First-principles data

Calculations on TiNb5 (C2/m) with PBEsol+DMFT yield a calculated electronic band gap of 0.00 eV.

With r2SCAN+D3(BJ), we obtain for monoclinic SbAsTeSe2 (#8) a mass density of 5.743 g/cm3, a mean nearest-neighbour (NN) spacing of 2.623 Å, a unit-cell edge length a of 14.20 Å, a cell length b of 3.976 Å, a lattice parameter c of 9.955 Å and a ∠(a, c) of the conventional cell of 97.09 deg.

Experiment gives NbIrSi (Pnma) a volume of 14.76 Å³/atom (diffraction). Calculations on NbIrSi (F-43m) with PET-MAD-S 1.6 (machine-learned potential) yield a volume of 17.4 Å³/atom.

Calculations on tetragonal Ca2TeH2 (#139) with PET-MAD-S 1.6 (machine-learned potential) yield a volume of 18.9 Å³/atom.

With PET-OMat-S (machine-learned potential), we obtain for monoclinic Sn2InCu6Rh3 (#12) (sheared by +3% between the [010] and [100] axes) an elastic strain energy of 2.213 meV/atom and a σ_shear of 1.623 GPa.

Calculations on rhombohedral Ga3PtTa2 (#166) (in the Ta2PtCu3 lattice) with DFT (r2SCAN) yield a mean nearest-neighbour (NN) spacing of 2.589 Å and a mean distance d_avg of the 6 nearest atoms from the Ga site of 2.458 Å.

Calculations on monoclinic Mo6W4TiZr (#12) with hybrid DFT (HSE06) yield a volume of 15.9 Å³/atom.

Calculations on Sr2ZrTiO6 (C2/m) (-1.6% biaxial strain in the (001) plane) with r2SCAN+D3(BJ)-ATM yield a lowest zone-center optical phonon frequency (negative if imaginary) of 77.45 cm^-1, a mean electronic dielectric constant ε∞ of 4.837 and a n_avg (long-wavelength limit, mean over directions) of 2.199.

Calculations on triclinic Al2CuSeTe3 (#1) with DFT (LDA) yield a volume of 26.6 Å³/atom.

With r2SCAN+D3(BJ), we obtain for 1T-VSe2 (under biaxial strain of +0.8% in the (0001) plane) a lowest zone-center optical phonon frequency (negative if imaginary) of 120.8 cm^-1.

With vdW-DF-cx, we obtain for Cs2SrZnI2Br4 (I4/mmm) a lowest zone-center optical phonon frequency (negative if imaginary) of -32.45 cm^-1.

Calculations on cubic V4NbTa (#216) (in the ZrNbV4 lattice) with r2SCAN+SOC yield an average DOS within approximately ±0.2 eV of the Fermi level of 1.617 states/eV per atom.

Calculations on tetragonal Pd5FeV2 (#139) with SevenNet-0 (machine-learned potential) yield a single-crystal elastic constant C44 of 58.09 GPa, a Poisson's ratio (Voigt–Reuss–Hill average) of 0.381, an isotropic aggregate VP of 4.725 km/s, a vt (polycrystal) of 2.069 km/s and a θD^el of 285.5 K.

Calculations on cubic Al4GdY (#216) with DFT (PBEsol) yield a lowest zone-center optical phonon frequency (negative if imaginary) of 132.7 cm^-1.

In experiments on unstrained SiO2 (quartz, P3121), the band gap is 9.0 eV (approximate). With LC-ωPBE, we obtain for SiO2 (I41/amd) (on the lattice of GeO2) a calculated electronic band gap of 11.53 eV.

Calculations on B19 PdTi with BEEF-vdW (remark: without LO-TO splitting) yield a highest Γ-point phonon frequency of 231 cm^-1.